Calculated properties

[optB88-vdW] IrNiCu (P3m1): density of electronic states g(E) within roughly 0.2 eV on either side of the Fermi level = 1.256 states/eV per atom, average electron speed at the Fermi level = 2.665 10⁵ m/s, spin polarisation near the Fermi level = -13.41 %, largest single-site spin moment (m_max) = 0.445 μB
[hybrid DFT (HSE06)] Y2Mn2FeCoGe4 (C222): density of electronic states g(E) within roughly 0.4 eV on either side of the Fermi level = 0.254 states/eV per atom, spin polarisation near the Fermi level = -31.83 %, largest single-site spin moment (m_max) = 4.039 μB, mixing enthalpy with respect to I-4m2 YMnFeGe2 and I-4m2 YMnCoGe2 = 0.620 meV atom⁻¹
[rev-vdW-DF2] MnSn2 (I4/mcm): density of electronic states g(E) within roughly 0.4 eV on either side of the Fermi level = 0.651 states/eV per atom, spin polarisation near the Fermi level = -27.00 %, largest single-site spin moment (m_max) = 2.192 μB [expt.: ordered moment = 2.3 μB (tetragonal, for Mn, neutron diffraction)]
[optB86b-vdW] W2Au3Zn (P4/mmm): atomic volume = 16.1 Å³ per atom
[DFT (PBEsol)] NiB (Pnma): atomic volume = 7.9 Å³ per atom [expt.: NiB (Cmcm): volume = 8.02 Å³/atom (diffraction)]
[PBEsol+SOC] NbCo2Sn (Fm-3m): density of electronic states g(E) within roughly 0.2 eV on either side of the Fermi level = 1.281 states/eV per atom, largest single-site spin moment (m_max) = 0.849 μB, largest magnitude of the atomic orbital moment μL = 0.051 μB
[DFT-LDA] ordered Cs0.5K0.5LiTe (P-3m1): atomic volume = 30.4 Å³ per atom
[DFT (PBEsol)] RbLiZnF6 (P312): atomic volume = 15.5 Å³ per atom